Simulation summary

PBEsol gives ZnSiS3 (Cc) a min. S–1NN distance of 2.048 Å and a largest S–ligand distance in the first coordination shell of 2.428 Å.
PBEsol predicts that cubic Ba4Te3Se (Pm-3m) has a volume of 40.4 A^3/atom.
PBE predicts that stannite copper manganese tin sulfide has a volume of 20.7 A^3/atom.
PBEsol gives monoclinic Au2P3 (C2/m) a lattice constant a of 5.852 Å, a unit-cell edge length b of 14.53 Å, a lattice parameter c of 4.678 Å, a mass density of 8.621 g cm⁻³, a ⟨dNN⟩ of 2.262 Å and a β angle of the conventional unit cell of 109.5 °. Experimentally, Au2P3 (C2/m) has a = 5.863, b = 14.439, c = 4.674 Å (X-ray diffraction, on the paper's own axes).
PBEsol predicts that BaSrTi2O6 (I4mm) has a volume of 12.5 A^3/atom.
PBE+D3(BJ) predicts that CdCl2 (R-3m) has a volume of 25.2 A^3/atom. As measured, it has a volume of 24.94 Å³/atom (diffraction).
AM05 gives InBSb2 (Cm) a formation energy of 0.50 eV per atom.
LDA gives trigonal Ti8Al2C3N3 (P-3m1) (lattice fixed to that of Hf8Al2C3N3) (remark: doubtful: the average over energy may be far from the value at the Fermi level itself, and can even change the other way) a near-Fermi-level density of states (DOS, window half-width ≈ 0.4 eV) of 0.494 states/eV per atom.
MACE-MPA-0+D3(BJ) (machine-learned potential) gives K2CaC2O6 (R-3m) (+1.5% uniaxial strain along [1-100]) a volume of 14.1 A^3/atom. In the lab, unstrained K2CaC2O6 (R-3m) shows a volume of 13.83 Å³/atom (diffraction).
PBEsol gives orthorhombic Hf2Zr2NbC3N2 (Imm2) (-3% biaxial strain parallel to (100)) a near-Fermi-level density of states (DOS, window half-width ≈ 0.2 eV) of 0.250 states/eV per atom, an energy difference ΔE with respect to the unstrained lattice of 41.73 meV per atom and a ⟨σ∥⟩ (tension positive) of -19.63 GPa.
BLYP gives trigonal TaMoN2 (P-3m1) (+1.6% biaxial strain parallel to (10-10)) a volume of 11.2 A^3/atom.
SevenNet-l3i5 (machine-learned potential) predicts that cubic GdPtHgCd (F-43m) (+1.6% [111] uniaxial strain) has a volume of 22.2 A^3/atom.
PBEsol predicts that tetragonal Fe5Co3Mn2 (P4/mmm) (lattice fixed to that of Fe5Co3Pt2) has a net magnetic moment μ of 2.11 μB per atom.
SevenNet-0 (machine-learned potential) gives tetragonal Ba4SrO5 (I4/mmm) a formation energy of -2.58 eV per atom.
PET-OMat-S+D3(BJ) (machine-learned potential) gives monoclinic In2Ga2AlP5 (C2) (atomic ordering with C2 symmetry) a bulk elastic modulus of 75 GPa.
PBEsol predicts that Fe2P-type dimanganese phosphide (P-62m) (lattice fixed to that of Ru2P) has a near-Fermi-level density of states (DOS, window half-width ≈ 0.2 eV) of 0.886 states/eV per atom, a spin polarization near the Fermi level of -39.67 % and a largest local magnetic moment (spin contribution) of 3.011 μ_B. Experimentally, unstrained Mn2P (hexagonal, P-62m) has an ordered moment of 0.02 μB (for Mn, 4.2 K, Mn I site).
PBE gives cubic LiAgO (F-43m) a mass density of 5.491 g cm⁻³, a ⟨dNN⟩ of 2.342 Å, a lattice constant a of 5.409 Å and a smallest separation between any silver atom and another atom of 2.342 Å.
PBEsol predicts that cubic PrPt4In (F-43m) has a net magnetic moment μ of 0.33 μB per atom.
LDA predicts that tetragonal Ag2YInS4 (I-4) has a volume of 24.0 A^3/atom.
LDA gives trigonal SnSiSe4 (P-3m1) a volume of 42.3 A^3/atom.
r²SCAN gives wurtzite gallium(III) phosphide (+0.75% biaxial strain parallel to (0001)) an electron band mass of 0.19 mₑ. As measured, GaP (F-43m) has an electron mass of 0.25 m_e (n-type, cyclotron mass, B along [100], pulsed-field cyclotron resonance).
r²SCAN gives rhombohedral CdMgC2S6 (R-3) a hole conductivity effective mass (directional harmonic mean) of 1.130 mₑ.
SCAN predicts that tetragonal tantalum dioxide fluoride (P42/mmc) (at p = 4.5 GPa) has a theoretical lowest direct bandgap of 2.897 eV. Experimentally, TaO2F (perovskite-type with empty A site, Pm-3m) at ambient pressure has a band gap of 4.1 eV (powder, diffuse reflectance).
PET-OMat-S+D3(BJ) (machine-learned potential) gives trigonal MgCd2Te3 (P3m1) (+2% biaxial strain parallel to (0001)) a volume of 34.9 A^3/atom.
r²SCAN gives NbWCo6 (P-6m2) (no spin) a near-Fermi-level density of states (DOS, window half-width ≈ 0.2 eV) of 0.968 states/eV per atom.
PBEsol predicts that a two-dimensional structure of MnCdCl4 has a ⟨dNN⟩ of 2.536 Å, a vertical height h between the lowest and highest atoms of 2.845 Å, a lattice constant a of 3.719 Å, a unit-cell edge length b of 6.476 Å and a mean bond length between the Mn site and its 6 nearest neighbours of 2.523 Å.
PET-MAD-S 1.6 (machine-learned potential) gives NaLiB2H8 (Amm2) a volume of 8.8 A^3/atom.
PET-MAD-S 1.6 (machine-learned potential) predicts that YVCu2Si4 (P4mm) has a softest optical mode frequency at q = 0 (negative if unstable) of 133.6 1/cm.
LAK gives tetragonal Pb2HfNbO6 (P4/mmm) a near-Fermi-level density of states (DOS, window half-width ≈ 0.2 eV) of 0.359 states/eV per atom.
PBEsol predicts that trigonal Zr4Al2CO (P-3m1) has a mass density of 5.660 g cm⁻³, a ⟨dNN⟩ of 2.437 Å, a lattice constant a of 3.245 Å, a lattice parameter c of 14.38 Å and a mean bond length between the Zr site and its 3 nearest neighbours of 2.271 Å.
HSE06@PBE gives trigonal Zr5S9Se (P3m1) (lattice fixed to that of Sn5S9Se) a theoretical lowest direct bandgap of 2.098 eV.
PBE gives tetragonal FeNiO2 (P4/mmm) a formation energy of -0.65 eV per atom.